{"formula": "MoNbN2", "sg": "P-6m2", "xc": "SevenNet-l3i5 (machine-learned potential)", "remark": "without LO-TO splitting", "highest phonon wavenumber at q = 0 (without LO–TO splitting) [cm⁻¹]": 682}
{"formula": "cubic ordered Nb₀.₅Ta₀.₅", "sg": "Pm-3m, cubic", "xc": "SCAN", "remark": "without LO-TO splitting", "highest phonon wavenumber at q = 0 (without LO–TO splitting) [cm⁻¹]": 188}
{"formula": "hexagonal WS₂", "sg": "P6₃/mmc, hexagonal", "case": "+2.4% biaxial strain in the (0001) plane", "experiment": "unstrained WS2 (P63/mmc): highest zone-centre phonon = 438.3 cm⁻¹ (powder, 300 K, infrared reflectance)", "xc": "PBE+D3(BJ)", "remark": "without LO-TO splitting", "highest phonon wavenumber at q = 0 (without LO–TO splitting) [cm⁻¹]": 428}
{"formula": "monoclinic ordered Sn₁.₅Si₁.₅N₄", "sg": "Pm, monoclinic", "xc": "PET-OMat-S (machine-learned potential)", "remark": "without LO-TO splitting", "highest phonon wavenumber at q = 0 (without LO–TO splitting) [cm⁻¹]": 950}
{"formula": "rhombohedral MgSnO₃", "sg": "R3c, rhombohedral", "case": "-3% uniaxial strain along [0001], other dimensions held", "xc": "DFT (PBEsol)", "remark": "without LO-TO splitting", "highest phonon wavenumber at q = 0 (without LO–TO splitting) [cm⁻¹]": 691}
{"formula": "orthorhombic BC₂N", "sg": "Pmm2, orthorhombic", "case": "+4.5% uniaxial strain along [010]", "xc": "DFT (PBE)", "remark": "without LO-TO splitting", "highest phonon wavenumber at q = 0 (without LO–TO splitting) [cm⁻¹]": 1222}
{"formula": "tetragonal InGa₂P₃", "sg": "I-4m2, tetragonal", "case": "-2.4% uniaxial strain along [100]", "xc": "DFT (PBEsol)", "remark": "without LO-TO splitting", "highest phonon wavenumber at q = 0 (without LO–TO splitting) [cm⁻¹]": 364}
{"formula": "GePbC2", "sg": "P-6m2", "xc": "DFT-LDA", "remark": "without LO-TO splitting", "highest phonon wavenumber at q = 0 (without LO–TO splitting) [cm⁻¹]": 792}
{"formula": "Ruddlesden-Popper Sr2TiO4", "sg": "I4/mmm", "case": "+1.5% biaxial strain in the (100) plane, other dimensions held", "experiment": "unstrained Sr2TiO4 (I4/mmm): highest zone-centre phonon = 578 cm⁻¹ (powder, Raman)", "xc": "rigid-ion Morse (force field)", "remark": "without LO-TO splitting", "highest phonon wavenumber at q = 0 (without LO–TO splitting) [cm⁻¹]": 675}
{"formula": "TaC", "sg": "F-43m", "case": "+4.5% shear strain between [001] and [110]", "xc": "PET-MAD-S 1.6 (machine-learned potential)", "remark": "without LO-TO splitting", "highest phonon wavenumber at q = 0 (without LO–TO splitting) [cm⁻¹]": 646}
{"formula": "rhombohedral ordered Mg₀.₅Zn₀.₅Se", "sg": "R-3m, rhombohedral", "xc": "r2SCAN meta-GGA", "remark": "without LO-TO splitting", "highest phonon wavenumber at q = 0 (without LO–TO splitting) [cm⁻¹]": 274}
{"formula": "rhombohedral ScAgF₄", "sg": "R-3m, rhombohedral", "xc": "PET-MAD-S 1.6+D3(BJ) (machine-learned potential)", "remark": "without LO-TO splitting", "highest phonon wavenumber at q = 0 (without LO–TO splitting) [cm⁻¹]": 474}